{"compound": "Bi2HfNiO6", "space_group": "P2_1/c, #14", "method": "r2SCAN+U+rVV10", "remark": "the magnetic order is undecided", "maximum magnetic moment on an individual atom [Bohr magnetons]": 1.71, "energy advantage of parallel spin alignment over the best alternative arrangement [meV per magnetic atom]": -1}
{"compound": "O6SiTi2", "space_group": "P-31m, #162", "method": "r2SCAN", "formation energy from the elements [eV per atom]": -2.97}
{"compound": "Na2MgPb", "space_group": "P63/mmc", "method": "r2SCAN", "V/N [Å^3/atom]": 28.3, "measured": "volume = 28.75 Å³/atom (293 K, diffraction)"}
{"compound": "FeNi2O6Sb", "space_group": "R3, #146", "method": "r2SCAN+U", "maximum magnetic moment on an individual atom [Bohr magnetons]": 3.95, "magnetic polarization J [T]": 0.55, "energy advantage of parallel spin alignment over the best alternative arrangement [meV per magnetic atom]": -41}
{"compound": "FeO5ScTa", "space_group": "P2_1/c, #14", "method": "r2SCAN+U", "density [g/cm3]": 5.83, "E_compound − E_competing phases [meV per atom]": 15}
{"compound": "As3Ta5W", "space_group": "Pnnm, #58", "method": "r2SCAN", "modulus of rigidity [GPa]": 93, "tensile modulus [GPa]": 243}
{"compound": "CoPd11Tl12", "space_group": "Fmmm, #69", "system": "double counting: fixed, bands: r2scan, kelvin: 600", "method": "r2SCAN+DMFT at 600 K with a fixed double counting", "minimum of the magnetic-ion character at the VBM and at the CBM (DMFT, 0 if gapless or if the gap is set by a wide band) [%]": 0.00}
{"compound": "O4TcTi", "space_group": "C2/m, #12", "method": "r2SCAN+U", "maximum magnetic moment on an individual atom [Bohr magnetons]": 1.32, "magnetic polarization J [T]": 0.00, "energy advantage of parallel spin alignment over the best alternative arrangement [meV per magnetic atom]": -196}
{"compound": "Ge2Mn2Y", "space_group": "I4/mmm, #139", "method": "r2SCAN", "density [g/cm3]": 6.31, "crystal binding energy relative to isolated atoms [eV per atom]": 4.26, "measured": "density = 6.63 g/cm³ (ThCr2Si2 type, powder, 293 K, from lattice constants, neutron diffraction)"}
{"compound": "AlLaS5Si", "space_group": "Pna2_1, #33", "method": "r2SCAN+rVV10", "magnetic moment [Bohr magnetons per atom]": 0.00}
{"compound": "AlCo3O8Ti", "space_group": "R-3m, #166", "system": "(10-14) facet, spin-unpolarized", "method": "r2SCAN", "IP [eV]": 5.83}
{"compound": "TiFeGe", "space_group": "P-62m", "method": "r2SCAN", "V/N [Å^3/atom]": 14.1}
{"compound": "Co3Ni", "space_group": "P6_3/mmc, #194", "method": "r2SCAN", "stabilisation energy of spiral magnetic order with respect to the lowest-energy collinear order [meV per magnetic atom]": 0.0, "portion of the energy cost of twisting the magnetic order offset by frustrated couplings [%]": 5, "canting angle from collinear alignment of the spin spiral's closest spins that rotate relative to each other [°]": 0.00, "spin-spiral twist rate q [° per nm]": 0}
{"compound": "Fe4O7Pb", "space_group": "P2_1/m, #11", "method": "HSE06", "V/N [Å^3/atom]": 13.0}
{"compound": "In4N5Sc", "space_group": "F-43m, #216", "method": "r2SCAN", "density [g/cm3]": 4.76, "E_compound − E_competing phases [meV per atom]": 305, "crystal binding energy relative to isolated atoms [eV per atom]": 3.97}
{"compound": "AgFe2NaS4", "space_group": "Pc, #7", "method": "r2SCAN", "maximum magnetic moment on an individual atom [Bohr magnetons]": 3.68, "magnetic polarization J [T]": 0.63}
{"compound": "GaOSc", "space_group": "I4/mmm, #139", "method": "r2SCAN", "density [g/cm3]": 4.21, "E_compound − E_competing phases [meV per atom]": 232, "crystal binding energy relative to isolated atoms [eV per atom]": 5.37, "total density of states (TDOS) at E_F [per eV per atom]": 0.27}
{"compound": "S", "space_group": "R-3, #148", "system": "(40-41) facet", "method": "r2SCAN+rVV10", "γ_surf [J/m2]": 0.20}
{"compound": "CuO", "space_group": "P2_1/c, #14", "method": "r2SCAN+U", "formation energy from the elements [eV per atom]": -0.79, "measured": "CuO (C2/c): formation enthalpy = -155 kJ/mol (298 K, rounded value given as exercise data)"}
{"compound": "CuNi2Si2", "space_group": "C2/m, #12", "method": "r2SCAN", "magnetic moment [Bohr magnetons per atom]": 0.00}
{"compound": "BiCl8Ta", "space_group": "C2/c, #15", "system": "(1 1 0) facet", "method": "r2SCAN+rVV10", "remark": "perhaps lowered by a distortion", "γ_surf [J/m2]": 0.05}
{"compound": "AgLaV2", "space_group": "Pmma, #51", "method": "r2SCAN", "maximum magnetic moment on an individual atom [Bohr magnetons]": 1.84, "magnetic polarization J [T]": 0.03, "abs((N_↑ − N_↓)/(N_↑ + N_↓)) at E_F [%]": 2}
{"compound": "F7NaNiV", "space_group": "Imma, #74", "method": "r2SCAN+U", "density [g/cm3]": 3.15}
{"compound": "As2CaHg2", "space_group": "P-3m1, #164", "method": "r2SCAN", "bulk modulus K [GPa]": 52}